{"compound": "Ag3Co4Ti", "space_group": "I4/mmm", "method": "r2SCAN", "remark": "doubtful", "single-crystal elastic constant C13 [GPa]": 101.5, "single-crystal elastic constant C33 [GPa]": 183.2, "single-crystal elastic constant C44 [GPa]": 81.88, "largest atomic spin magnetic moment [Bohr magnetons]": 1.784, "Poisson's ratio νH in the Hill approximation": 0.319, "longitudinal sound speed in the polycrystalline material [km s⁻¹]": 4.888}
{"compound": "Cu4PtAl5", "space_group": "P4/mmm", "system": "on the lattice of Ir4PtAl5", "method": "r2SCAN", "N(E) within ~0.2 eV of EF [states/eV per atom]": 0.259}
{"compound": "BCo2SiZr", "space_group": "I4mm", "method": "r2SCAN", "ρλ along the c-axis [10⁻¹⁶ Ω m²]": 8.952}
{"compound": "Ga3Ge3LuO14Si", "space_group": "C2/m", "method": "r2SCAN", "average distance from Lu to its 2 nearest neighbors [Å]": 2.254, "average distance from Ga to its 2 nearest neighbors [Å]": 1.988}
{"compound": "KLaO2", "space_group": "R-3m", "system": "7.5 GPa", "experiment": "KLaO2 (R-3m) at ambient pressure: volume = 18.49 Å³/atom (diffraction)", "method": "PBEsol", "atomic volume [Å³/atom]": 16.6}
{"compound": "ordered HgBr1.25Cl0.25I0.5", "space_group": "Fmm2", "method": "HSE06+D3(BJ)", "orientationally averaged effective hole mass (harmonic average) [m_0]": 0.755, "maximum zone-centre phonon frequency ω_max of the modelled cell [cm^-1]": 237.2}
{"compound": "NaZr2PTe2", "space_group": "R-3m", "method": "PBEsol", "N(E) within ~0.2 eV of EF [states/eV per atom]": 0.285, "GH [GPa]": 34.70, "polycrystalline Young's modulus (Hill) [GPa]": 87.31, "single-crystal elastic constant C11 [GPa]": 114.9, "single-crystal elastic constant C12 [GPa]": 36.23, "single-crystal elastic constant C13 [GPa]": 37.80}
{"compound": "BiP3S2Te4", "space_group": "R3m", "method": "r²SCAN+D3(BJ)-ATM", "atomic volume [Å³/atom]": 25.0}
{"compound": "ordered Cd0.6Hg0.4S0.8Te0.2", "space_group": "Imm2", "system": "4 GPa", "method": "r²SCAN+D4", "atomic volume [Å³/atom]": 25.4}
{"compound": "MoIr3", "space_group": "P63/mmc", "system": "-1.2% biaxial strain in the (11-20) plane", "method": "PBEsol", "remark": "without LO-TO splitting", "maximum zone-center phonon frequency (no LO-TO splitting) [cm^-1]": 240}
{"compound": "TiAuIn2", "space_group": "P4/mmm", "system": "-3.6% uniaxial strain along [001], other dimensions held", "method": "HSE12s+SOC", "N(E) within ~0.2 eV of EF [states/eV per atom]": 0.449, "⟨vF⟩ [10⁵ m/s]": 5.167, "E_strain [meV atom⁻¹]": 13.15, "applied uniaxial stress (σ > 0 for tension) [GPa]": -6.640}
{"compound": "LaSc4", "space_group": "I4/mmm", "system": "+2.4% strain applied along the [001] axis", "method": "AM05", "N(E) within ~0.2 eV of EF [states/eV per atom]": 1.861}
{"compound": "H2HfSSe", "space_group": "C2/m", "method": "r²SCAN+D3(BJ)", "remark": "doubtful: the cell may not be fully relaxed", "maximum zone-centre phonon frequency ω_max of the modelled cell [cm^-1]": 4349}
{"compound": "AlBi2CrO6", "space_group": "R3", "method": "BLYP", "remark": "doubtful: it includes the strain energy of another functional's geometry", "ΔEf [eV/atom]": -1.87}
{"compound": "Al5As3NP", "space_group": "Cm", "method": "r2SCAN", "orientationally averaged effective hole mass (harmonic average) [m_0]": 0.431, "maximum zone-centre phonon frequency ω_max of the modelled cell [cm^-1]": 653.9}
{"compound": "NbRhCu", "space_group": "I4mm", "method": "PET-OMat-S (machine-learned potential)", "remark": "doubtful: the cell is unstable against strain in DFT", "single-crystal elastic constant C11 [GPa]": 193.1, "single-crystal elastic constant C12 [GPa]": 207.1, "single-crystal elastic constant C13 [GPa]": 138.8, "single-crystal elastic constant C33 [GPa]": 317.7, "single-crystal elastic constant C44 [GPa]": 81.99}